Computed values

TiTaRuCu (space group P4mm); DFT-PBEsol (remark: doubtful: it includes the strain energy of another functional's geometry); ΔE_f -0.2 eV per atom
yttrium gallium nitride (YGaN2) (space group P3m1); DFT-PBEsol; elastic stiffness coefficient c33 179.5 GPa; elastic stiffness coefficient c44 30.04 GPa; VRH Poisson's ratio 0.368; polycrystalline longitudinal sound velocity 5.804 km/s; polycrystalline shear wave velocity 2.650 km/s; Debye temperature derived from elastic moduli 363.6 K
Hf2O8SiSn (space group I-4m2); DFT-PBE (remark: without LO-TO splitting); top zone-centre optical mode 915 cm⁻¹
CHfPbSn (space group P3m1); DFT-PBEsol; ΔE_f 0.7 eV per atom
copper gold telluride (CuAuTe) (space group Cmcm); DFT-PBEsol (remark: doubtful); lattice constant b 8.998 Å; c-axis length 6.606 Å
AuTlSeTe (space group P3m1), at 2 GPa; SCAN (remark: doubtful); electronic DOS in a window of about ±0.2 eV centered on the Fermi energy 0.301 states/eV per atom
niobium sulfide (Nb2S5) (space group I4/mmm); PW91; theoretical band-gap energy 0.0 eV
titanium sulfide (TiS2) (space group P-3m1); PBE+D3(BJ) (remark: without LO-TO splitting); top zone-centre optical mode 383 cm⁻¹
Sn2CO2 (space group I-4m2); PBE+D3(BJ); volume per atom 14 Å3/atom
MoSSe, sheet, +1% biaxial strain in its plane; GFN1-xTB (tight binding) (remark: without LO-TO splitting); top zone-centre optical mode 372 cm⁻¹
tungsten phosphide (WP2) (space group Cmc21), under biaxial strain of -1.2% in the (001) plane; PET-MAD-S 1.6 (machine-learned potential); volume per atom 15 Å3/atom [experimental value: unstrained WP2 (Cmc21): volume = 14.64 Å³/atom (diffraction)]
beta-cristobalite SiO2 (space group I-42d), +1.5% biaxial strain in the (001) plane; GW (G₀W₀@PBE); theoretical band-gap energy 8.8 eV [experimental value: unstrained SiO2 (amorphous): band gap = 8.9 eV (approximate)]
intermetallic V3Pb (space group P63/mmc), cell parameters taken from V3Sn; DFT (r2SCAN); electronic DOS in a window of about ±0.2 eV centered on the Fermi energy 1.165 states/eV per atom
iron oxide (Fe3O4) (space group Fd-3m), under biaxial strain of +0.8% in the (110) plane; PET-OMat-S (machine-learned potential) (remark: not the ground state); ΔE vs. the undeformed cell 1.241 meV atom⁻¹; mean in-plane stress (negative in compression) 2.046 GPa
TaMoCo4Ni2 (space group Amm2); PET-OMat-S (machine-learned potential); lowest optical-branch frequency at the BZ center (negative for an imaginary mode) 108.9 cm⁻¹
WMnZn (space group Ama2); PET-OMat-S (machine-learned potential); G_VRH 78.02 GPa; E_VRH 205.6 GPa
B3 MgO; rSCAN; volume per atom 12 Å3/atom [experimental value: MgO (Fm-3m): volume = 9.33 Å³/atom (diffraction)]
ruthenium nickel silicide (RuNiSi2) (space group Pmc21); PET-OMat-S (machine-learned potential); volume per atom 13 Å3/atom
Ruddlesden-Popper O4Sr2Ti (space group I4/mmm); DFT-PBE; lowest optical-branch frequency at the BZ center (negative for an imaginary mode) 85.72 cm⁻¹
ε-FeSi (space group P213); DFT-PBE; volume per atom 11 Å3/atom
aluminum titanium oxide (AlTiO3) (space group Pm-3m), at 4 GPa; DFT (LDA); volume per atom 11 Å3/atom
AlAsIn2Sb2 (space group Imm2), under biaxial strain of -4.5% in the (001) plane; DFT (LDA); volume per atom 28 Å3/atom
CMo2N3Ru2 (space group P3m1); DFT-PBEsol; electronic DOS in a window of about ±0.2 eV centered on the Fermi energy 0.826 states/eV per atom
intermetallic PtNi2 (space group Immm); r²SCAN+rVV10 (remark: doubtful: it includes the strain energy of another functional's geometry); ΔE_f -0.1 eV per atom